Calculated properties

Calculations on Cu₅Ni (C2/m) with EAM (force field) yield a mean atomic volume of 11.7 Å3/atom. Calculations on chalcopyrite CuInS2 (I-42d) (-2% biaxial strain in the (100) plane) with PBE yield a mean atomic volume of 21.5 Å3/atom. In experiments on unstrained CuInS2 (I-42d), the volume is 21.22 Å³/atom (diffraction).